Computed values

We ran DFT (PBEsol) on MnRh5Au2 (I4/mmm) (remark: not the ground state) and found that its calculated VBM–CBM gap is 0.0 eV.
When orthorhombic Ge2Si11C (Imm2) is calculated with DFT (PBEsol), the calculated VBM–CBM gap is 0.0 eV.
We ran HSE06+D3(BJ) on HfTe (P4/nmm) (+3.6% biaxial strain in the (001) plane, other dimensions held) (remark: doubtful: it relaxed to a cell whose proportions differ from the given one's by over 8%) and found that its calculated VBM–CBM gap is 0.0 eV.
When triclinic C6H16O4P2 (P-1) (at a pressure of 2 GPa) is calculated with B1WC, the calculated VBM–CBM gap is 4.6 eV.
We ran HSE12 on C6H8P2O4S (P21/m) and found that its calculated VBM–CBM gap is 2.3 eV.
When Sc2GeSe4 (C2/m) is calculated with TPSSh, the calculated VBM–CBM gap is 1.0 eV.
When 87R-silicon carbide is calculated with HSE06 hybrid DFT, the calculated VBM–CBM gap is 2.9 eV. When SiC (6H) is measured, the band gap is 3.02 eV (below 5 K).
We ran HSE06 hybrid DFT on Fe3Sn (P63/mmc) (-0.5% biaxial strain in the (10-10) plane) and found that its calculated VBM–CBM gap is 0.0 eV.
When rock-salt HgSe (Fm-3m) (at 6 GPa) is calculated with mBEEF, the calculated VBM–CBM gap is 0.0 eV. In the lab, HgSe (F-43m) at ambient pressure shows a band gap of 0.0 eV (zero-gap material).
We ran DFT (PBEsol) on orthorhombic PdSn and found that its calculated VBM–CBM gap is 0.0 eV. In the lab, PdSn (Pnma) shows a band gap of 0 eV (B31, a metal, no gap).
We ran HSEsol on tetragonal mercurous iodide (I4/mmm) and found that its calculated VBM–CBM gap is 2.5 eV. Measurements on it find a band gap of 2.37 eV (at 300 K, by optical absorption, on a single crystal).
When hexagonal Ti2GeN (P63/mmc) is calculated with WC, the calculated VBM–CBM gap is 0.0 eV.
We ran HSE12s+SOC on C4H4GaI3N2 (P-1) (-1.6% biaxial strain in the (001) plane) and found that its calculated VBM–CBM gap is 3.2 eV.
When orthorhombic MgHg4STe4 (Imm2) is calculated with HSE06 hybrid DFT, the calculated VBM–CBM gap is 0.3 eV.
We ran HSE06 hybrid DFT on trigonal Pt2Mg3 (P-3m1) and found that its calculated VBM–CBM gap is 0.0 eV.
When tetragonal RhPdAs (P4/nmm) (uniaxial strain ε = -0.8% along [100]) is calculated with HSE06 hybrid DFT, the calculated VBM–CBM gap is 0.0 eV.